Calculated properties

SevenNet-l3i5 (machine-learned potential) run on B1 Ga1 N1 Sb1 (R3m) finished: formation enthalpy = 0.02 eV per atom
LDA run on Al1 Ga2 N3 (Cm) finished: theoretical widest gap in the density of states around EF = 2.569 eV, theoretical gap between the highest occupied and lowest unoccupied levels = 2.569 eV [measured: Al1 Ga2 N3 (alloy, P63mc): band gap 4.09 eV (film, photoluminescence peak)]
PET-OMat-S+D3(BJ) (machine-learned potential) run on In5GaAs6 (Cm) finished: G_VRH = 26.24 GPa, E_Hill = 68.07 GPa, Poisson's ratio (Hill) = 0.297, HV (empirical estimate) = 3.962 GPa, longitudinal sound speed in the polycrystalline material = 4.072 km s⁻¹, aggregate shear-wave velocity VS = 2.188 km s⁻¹
PBE+D3 run on hexagonal lanthanum sesquioxide, N incorporated on the O sublattice (N_O) (6-fold site), +1.5% biaxial strain in the (0001) plane, 1/18 doping finished: total spin moment ms of the cell = 1 μ_B, largest on-site spin moment = 0.855 μ_B
r2SCAN run on Al2 As3 Ga1 In1 Sb1(0 1 0) surface (Cm), t_film = 8.3 Å finished: electron affinity (EA) = 3.94 eV
PBE run on C3 Ta1 Ti1 W1 (Pm) finished: density of states within about 0.4 eV of the Fermi energy = 0.369 states/eV per atom
LDA run on wurtzite aluminium nitride finished: theoretical energy band gap = 4.05 eV [measured: band gap 6.28 eV (hexagonal, 0 K)]
r2SCAN run on C1 Hf1 N3 Zr3 (P3m1) finished: lattice constant a = 3.197 angstrom, c-axis lattice parameter = 11.02 angstrom
PBE run on ordered ZnS₀.₈Se₀.₂ (R3m) finished: harmonic mean of the directional hole effective masses = 0.387 mₑ
PBE run on Pt2GeSi (Pmn21) finished: formation enthalpy = -0.55 eV per atom
PBE+D3 run on Ag1 Au6(0 0 1) surface (C2/m), t_film = 6.4 Å (remark: doubtful: it includes the strain energy of another functional's geometry) finished: E_surf = 1.67 J/m²
MACE-MPA-0 (machine-learned potential) run on Ge1 Hf1 O8 Si1 Zr1 (I4̄) finished: formation enthalpy = -2.98 eV per atom
GLLB-SC run on ordered CdS₀.₅Se₀.₅(112̄0) surface (P3m1), t_film = 4.2 Å finished: theoretical min. direct gap = 4.050 eV
PBEsol run on C2 Ca1 O6 Sr1 (R3̄) finished: conduction-band effective mass = 1.62 mₑ
PBE run on Au4 Br2 Cl1 N3 (C2) finished: density of states within about 0.4 eV of the Fermi energy = 0.384 states/eV per atom
r2SCAN run on O3 Se1 Sn2 (R3̄m) finished: formation enthalpy = -1.33 eV per atom
r2SCAN+rVV10 run on VOCl (vanadium oxymonochloride) (Pmmn), nanosheet, 2-layer finished: electron affinity (EA) = 5.47 eV
LDA run on Br2 Nb1 S1 Se1 (C2/m), nanosheet, 2-layer finished: theoretical min. direct gap = 1.050 eV
SCAN run on beta-trisilicon tetranitride(0001) surface, t_film = 7.3 Å (remark: doubtful: it includes the strain energy of another functional's geometry) finished: E_surf = 3.05 J/m² [measured: Si3N4 (phase not stated): mean surface energy 1.8 J/m² (powder, clean, not oxidised)]
PET-OMat-S (machine-learned potential) run on MgTe (magnesium telluride) (P6₃mc), (101̄0) surface, t_film = 3.9 Å finished: E_surf = 0.26 J/m²
PBEsol run on Ag1 Co1 Cu2 (Pmm2) finished: density of states within about 0.4 eV of the Fermi energy = 0.843 states/eV per atom, spin polarisation of the electronic states near the Fermi level = -59.78 %, G_VRH = 51.20 GPa, E_Hill = 138.5 GPa, largest on-site spin moment = 1.510 μ_B, Poisson's ratio (Hill) = 0.353
MACE-MPA-0 (machine-learned potential) run on Si3P4 (I-43d), neutral P vacancy, 28-atom cell, Si-rich finished: energy of formation = 1.43 eV
LDA run on Ge3C (P3m1), neutral C vacancy, 36-atom cell, Ge-rich finished: energy of formation = -1.04 eV
PBEsol run on Ba3 O9 Ru1 Sn2 (P3̄m1) finished: formation enthalpy = -2.12 eV per atom